DFT results

Q: What does HSE06 give for ordered Ca<sub>0.25</sub>Sr<sub>0.75</sub>S (P4/mmm, no. 123) ((100) in-plane biaxial strain of +3%)?
A: The computed lowest direct bandgap is 3.410 eV.

Q: What does PET-MAD-S 1.6 (machine-learned potential) give for NbCoMo4 (Cmm2) (+2.4% biaxial strain in the (001) plane) (remark: without LO-TO splitting)?
A: The top zone-centre optical mode is 223 cm⁻¹.

Q: What does HSE06 give for PdYGe<sub>2</sub> (R-3m, no. 166)?
A: The computed energy gap is 0.0 eV.

Task: estimate the rev-vdW-DF2 result for WMo2Al (Ama2).
Answer: DOS within ~0.2 eV of E<sub>F</sub> 0.447 states/eV per atom

Q: What does PBEsol give for SnBa<sub>2</sub>GeO<sub>6</sub> (P2<sub>1</sub>, no. 4)?
A: The lattice parameter a is 4.245 Å, the b-axis length is 13.62 Å, the c is 6.031 Å, the crystallographic density D<sub>x</sub> is 5.354 g/cm3, the average nearest-neighbor distance ⟨d<sub>NN</sub>⟩ is 1.999 Å and the interaxial angle β in the conventional cell is 90.26 °.

Q: What does r²SCAN give for LaNaGeO<sub>4</sub> (P4/nmm, no. 129) (fixed NaLaHfO<sub>4</sub> cell) (remark: without LO-TO splitting)?
A: The top zone-centre optical mode is 784 cm⁻¹.

Q: What does TASK give for MoCs<sub>2</sub>OCl<sub>5</sub> (I4mm, no. 107) (remark: doubtful)?
A: The m<sub>e</sub>* is 3.37 m_e.

Task: estimate the PBEsol result for Ga<sub>3</sub>In<sub>2</sub>As<sub>4</sub>Sb (R3m, no. 160) ((0001) in-plane biaxial strain of +1%).
Answer: volume 26 Å3/atom

Task: estimate the PBEsol result for AgIBr<sub>6</sub> (Fm-3m, no. 225).
Answer: Hill-averaged Poisson ratio 0.366

Q: What does rigid-ion Morse (force field) give for Sn<sub>2</sub>MgCaO<sub>6</sub> (Imm2, no. 44)?
A: The elastic-constant Debye temperature T<sub>D</sub> is 581.6 K.

Task: estimate the PET-OMat-S (machine-learned potential) result for ZnCuCdAu (F-43m, no. 216).
Answer: volume 16 Å3/atom

Task: estimate the PBEsol result for Al<sub>4</sub>NAs<sub>3</sub> (Amm2, no. 38) ((001) in-plane biaxial strain of +1.5%, no out-of-plane cell relaxation) (remark: doubtful: the average over energy may be far from the value at the Fermi level itself, and can even change the other way).
Answer: DOS within ~0.2 eV of E<sub>F</sub> 0.136 states/eV per atom

Task: estimate the MACE-MPA-0 (machine-learned potential) result for Ca4Ir2InGaN2 (I4/mmm).
Answer: ΔE<sub>f</sub> -0.6 eV/atom

Q: What does PBEsol give for Ti<sub>3</sub>NbSi<sub>4</sub> (Pm, no. 6)?
A: The softest optical mode frequency at q = 0 (negative if unstable) is 164.5 cm⁻¹, the electron-phonon interaction constant lambda is 0.337 and the 300 K electron mean free path is 6.062 nm.

Q: What does PET-OMat-S (machine-learned potential) give for HfZrBa<sub>2</sub>O<sub>6</sub> (Fm-3m, no. 225)?
A: The volume is 15 Å3/atom.

Task: estimate the HISS result for AgLaTe (P4/nmm, no. 129).
Answer: computed energy gap 0.0 eV

Task: estimate the HSE06 result for PbZnF<sub>6</sub> (R-3, no. 148) (+3% uniaxial deformation along [1-100], cell otherwise fixed).
Answer: computed lowest direct bandgap 4.104 eV, strain energy 1.618 meV/atom and σ (uniaxial, tension positive) 1.164 GPa

Q: What does DD-RSH-CAM give for H<sub>4</sub>PbNCl<sub>3</sub> (R3, no. 146) ([1-100], [0001] shear strain component = +2.25%)?
A: The computed lowest direct bandgap is 4.787 eV.

Task: estimate the r²SCAN0 result for ordered CdSe<sub>0.2</sub>Te<sub>0.8</sub> (R3m, no. 160) ((0001) in-plane biaxial strain of -2%).
Answer: computed energy gap 2.1 eV
As measured, unstrained CdSe0.2Te0.8 (alloy, F-43m) has a band gap of 1.43 eV (photoluminescence).

Task: estimate the r²SCAN result for Si<sub>5</sub>C<sub>3</sub> (R3m, no. 160).
Answer: volume 12 Å3/atom

Q: What does HSE06 give for TaNbSi2C4 (P3m1) (-4.5% biaxial strain in the (10-10) plane, other dimensions held)?
A: The strain energy is 88.14 meV/atom and the half-trace of the in-plane stress tensor (compression negative) is -28.37 GPa.

Q: What does r²SCAN+SOC give for Sn<sub>2</sub>Zn<sub>3</sub>Te<sub>5</sub> (C2/m, no. 12)?
A: The computed energy gap is 0.0 eV.

Q: What does PET-OMat-S (machine-learned potential) give for yttrium orthochromite (YCrO<sub>3</sub>) (R-3c, no. 167) (remark: not the ground state)?
A: The softest optical mode frequency at q = 0 (negative if unstable) is -112.4 cm⁻¹.

Task: estimate the HSE06 result for Sr<sub>3</sub>Na<sub>3</sub>AsSb<sub>2</sub> (P-62m, no. 189) (under 4.5 GPa pressure).
Answer: computed lowest direct bandgap 1.703 eV